Simulation summary

ferroelectric LiNbO3 (R3c) / GGA-PBEsol (remark: without LO-TO splitting) / top zone-centre optical mode 877 cm⁻¹; vs measured: LiNbO3 (R-3): highest zone-centre phonon = 738 cm⁻¹ (powder, Raman scattering)
LaLuO<sub>3</sub> (R-3c) / GGA-PBEsol / lowest zone-center optical phonon frequency (negative if imaginary) -117.1 cm⁻¹
zinc-blende SiC, biaxially strained by +1.5% in the (110) plane / GGA-PBEsol / computed E<sub>g</sub> (direct) 4.213 eV; vs measured: unstrained SiC (3C, F-43m): smallest direct gap = 6.0 eV (298 K)
Si<sub>3</sub>C<sub>5</sub>, sheet, biaxial in-plane strain ε = -1.6% / GGA-PBE (remark: doubtful) / VBM depth below vacuum 4.71 eV
wurtzite InAs (P6<sub>3</sub>mc) / GGA-PBE (remark: doubtful) / ρ 5.314 g/cm³; vs measured: InAs (sphalerite, F-43m): density = 5.66 g/cm³
c-BN, [111] axis strained uniaxially by -1.5% / HSE / computed E<sub>gap</sub> 5.89 eV; vs measured: unstrained BN (zincblende, F-43m): band gap = 6.4 eV (300 K, indirect)
K<sub>2</sub>PbCuCl<sub>6</sub> (Fm-3m) / GGA-PBEsol / E<sub>form</sub> -1.31 eV/atom
BaSrZr2O6 (P4/mmm) / GGA-PBE / CBM effective mass 0.47 m_0
MoN<sub>2</sub> (P6<sub>3</sub>/mmc) / r²SCAN / bulk modulus 350 GPa; vs measured: MoN2 (3-layer polytype, R3m): bulk modulus = 77 GPa (powder, 300 K, synchrotron XRD in diamond-anvil cell)
B2NP (Pmm2) / PBE+D3(BJ) / hole effective mass m<sub>h</sub>* harmonically averaged over directions 0.512 m_0
rock-salt YS, at 1.5 GPa / PET-OMAD-S (machine-learned potential) / atomic volume 20.0 Å^3/atom; vs measured: YS (Fm-3m) at ambient pressure: volume = 20.65 Å³/atom (diffraction)
IrPt<sub>5</sub>GeSi<sub>5</sub> (Pm) / GGA-PBEsol / average DOS within approximately ±0.4 eV of the Fermi level 0.155 states/eV per atom
normal spinel Mg<sub>2</sub>TiO<sub>4</sub> / GGA-PBE / lowest zone-center optical phonon frequency (negative if imaginary) 195.7 cm⁻¹ / mean high-frequency relative permittivity 3.748 / n<sub>∞</sub> (orientational average) 1.936 / birefringence (n<sub>e</sub> − n<sub>o</sub>) 0.000; vs measured: refractive index = 1.959 (cubic, at 589 nm)
Zr<sub>2</sub>TiSSe<sub>5</sub> (Cm), [010] axis strained uniaxially by -1% / PBE+D3(BJ) / average DOS within approximately ±0.2 eV of the Fermi level 0.154 states/eV per atom / E(ε) − E(0) 0.811 meV atom⁻¹ / longitudinal stress in uniaxial tension (+) or compression (−) -1.032 GPa
ordered Bi<sub>2</sub>Se<sub>0.75</sub>S<sub>0.25</sub> (P3m1), [0001] axis strained uniaxially by +2.4% / GFN1-xTB (tight binding) (remark: doubtful: it relaxed to a cell whose proportions differ from the given one's by over 8%) / atomic volume 28.0 Å^3/atom
EuCaMn<sub>4</sub>P<sub>4</sub> (P2/m), biaxially strained by -1.6% in the (001) plane / GGA-PBE / length of lattice vector a 6.474 Å / cell length b 3.740 Å / cell length c 6.865 Å / ρ 5.352 g/cm³ / nearest-neighbor distance averaged over all atoms 2.395 Å / min. Ca–1NN distance 2.887 Å